We ran PET-OMAD-S (machine-learned potential) on GeSiS2Se2 [C2, #5] (C2 order with 50% unlike pairs) and found that its ΔEf is -0.40 eV atom⁻¹. We ran PET-MAD-S 1.6 (machine-learned potential) on HgTe [P63/mmc, #194] (remark: doubtful: it relaxed to a cell whose proportions differ from the given one's by over 8%) and found that its ΔEf is -0.07 eV atom⁻¹. Experimentally, HgTe (F-43m) has a formation enthalpy of -33.9 kJ/mol (298 K). When CdIn2SiO6 [P-6m2, #187] is calculated with DFT (PBEsol), the ΔEf is -1.59 eV atom⁻¹. When Al4PN2Sb [P3m1, #156] is calculated with vdW-DF-cx (remark: doubtful: it includes the strain energy of another functional's geometry), the ΔEf is -0.60 eV atom⁻¹. We ran rVV10 on NbZr2TiSi4 [Pm, #6] (remark: doubtful: it includes the strain energy of another functional's geometry) and found that its ΔEf is -0.69 eV atom⁻¹. We ran MACE-MPA-0 (machine-learned potential) on AuGaSe2 [P4/nmm] (remark: doubtful: it includes the strain energy of another functional's geometry) and found that its ΔEf is -0.18 eV atom⁻¹. We ran DFT (LDA) on HfSn2S3Se3 [Cm, #8] (remark: doubtful: it includes the strain energy of another functional's geometry) and found that its ΔEf is -0.73 eV atom⁻¹. We ran r²SCAN+D3(BJ) on AuBiCl4 [Cmmm] and found that its ΔEf is -0.74 eV atom⁻¹. When HfZr2Nb2N5 [Cm] is calculated with PET-MAD-S 1.6 (machine-learned potential), the ΔEf is -1.65 eV atom⁻¹. When PbCd2Se3 [P-3m1, #164] is calculated with DFT (r2SCAN), the ΔEf is -0.66 eV atom⁻¹. When InVO4-I is calculated with DFT (PBEsol), the ΔEf is -2.10 eV atom⁻¹. When Ru2MoCN2 [P3m1] is calculated with LAK (remark: doubtful: it includes the strain energy of another functional's geometry), the ΔEf is 0.33 eV atom⁻¹. When chalcopyrite CuAlS2 is calculated with DFT (PBE), the ΔEf is -0.82 eV atom⁻¹. We ran MACE-MPA-0 (machine-learned potential) on M'-type YTaO4 (started as P2/c) and found that its ΔEf is -3.43 eV atom⁻¹. Measurements on YTaO4 (P2/c) find a formation enthalpy of -2067 kJ/mol (M' monoclinic, powder, 298 K, oxide melt solution calorimetry with literature oxide enthalpies). When Sn3Si3C4Ge2 [P3m1, #156] is calculated with DFT (r2SCAN) (remark: doubtful: it includes the strain energy of another functional's geometry), the ΔEf is 0.45 eV atom⁻¹. When InLi3O2 [Cmme, #67] is calculated with DFT (PBEsol), the ΔEf is -1.29 eV atom⁻¹. We ran DFT (LDA) on WTaSi2 [P-6m2, #187] and found that its ΔEf is -0.22 eV atom⁻¹. When a nanosheet of GeScSbTe4 is calculated with DFT (PBEsol), the ΔEf is -0.45 eV atom⁻¹. We ran DFT (PBEsol) on Co3Pd [P-6m2] and found that its ΔEf is 0.08 eV atom⁻¹. When ordered Si0.5Ge0.5 [Pmm2, #25] is calculated with SevenNet-l3i5 (machine-learned potential), the ΔEf is 0.01 eV atom⁻¹. When GaAlNP [R3m, #160] is calculated with PET-OMAD-S (machine-learned potential), the ΔEf is -0.42 eV atom⁻¹. We ran DFT (PBE) on Pb2Zr2N3F3 [Pmmm, #47] and found that its ΔEf is -1.48 eV atom⁻¹. We ran DFT (LDA) on Ti3Nb3C4 [P3m1, #156] and found that its ΔEf is -0.60 eV atom⁻¹. We ran MACE-MPA-0 (machine-learned potential) on Li2SiO3 [Cmc21] and found that its ΔEf is -2.67 eV atom⁻¹. When Li2SiO3 (Cmc21) is measured, the formation enthalpy is -1649.5 kJ/mol (orthorhombic, 298.15 K). When ordered Zr0.25Hf0.75O2 [C222, #21] is calculated with DFT (PBEsol) (remark: doubtful), the ΔEf is -3.62 eV atom⁻¹. When Ga4Al2PAs5 [P3m1] is calculated with MACE-MPA-0 (machine-learned potential), the ΔEf is -0.41 eV atom⁻¹. We ran PBE+U on Ta3NbV4O20 [Pm, #6] and found that its ΔEf is -2.85 eV atom⁻¹. We ran r²SCAN+D3(BJ) on SrSnO2 [P4mm, #99] and found that its ΔEf is -2.19 eV atom⁻¹. We ran DFT (PBE) on In6GaTe6Se [R3m] (remark: doubtful: it includes the strain energy of another functional's geometry) and found that its ΔEf is -0.30 eV atom⁻¹. We ran PBE+D3(BJ) on ordered TaTe1.5Se0.5 [P3m1, #156] and found that its ΔEf is -0.43 eV atom⁻¹. When NaVPO5 [C2/c, #15] (spins ferromagnetic) is calculated with r²SCAN+rVV10 (remark: doubtful: it includes the strain energy of another functional's geometry), the ΔEf is -2.63 eV atom⁻¹. We ran DFT (PBEsol) on SnGe2Se2Te [P-3m1] and found that its ΔEf is -0.25 eV atom⁻¹.